DFT results

- vanadium dioxide(R): MACE-MPA-0 (machine-learned potential) volume 10.3 Å³/atom [measured: volume = 9.77 Å³/atom (diffraction)]
- MnRhCoGa [F-43m]: MACE-MPA-0 (machine-learned potential) volume 13.1 Å³/atom
- In2GaAs3 [Cmc21]: DFT (r2SCAN) volume 26.5 Å³/atom
- NiAgZn4 [No. 12]: PET-OMat-S (machine-learned potential) volume 14.3 Å³/atom
- Nb2V3Mo2 [No. 166]: SevenNet-0 (machine-learned potential) volume 15.6 Å³/atom
- W4O6I5Br3 [No. 1]: rev-vdW-DF2 volume 25.0 Å³/atom
- aluminum antimonide [No. 63]: PET-OMAD-S (machine-learned potential) volume 22.5 Å³/atom [measured: AlSb (F-43m): volume = 28.86 Å³/atom (diffraction)]
- La2CoIr5Rh4 [Immm]: MACE-MPA-0 (machine-learned potential) volume 17.6 Å³/atom
- GdAgSi [No. 189]: DFT (PBEsol) volume 19.7 Å³/atom
- TiPd [P21/m]: DFT (r2SCAN) volume 15.5 Å³/atom [measured: TiPd (Pm-3m): volume = 16.08 Å³/atom (diffraction)]
- Zr4NiGa [No. 97]: DFT (PBEsol) volume 18.7 Å³/atom
- Ba6Au3As2P [Immm]: DFT (PBEsol) volume 29.7 Å³/atom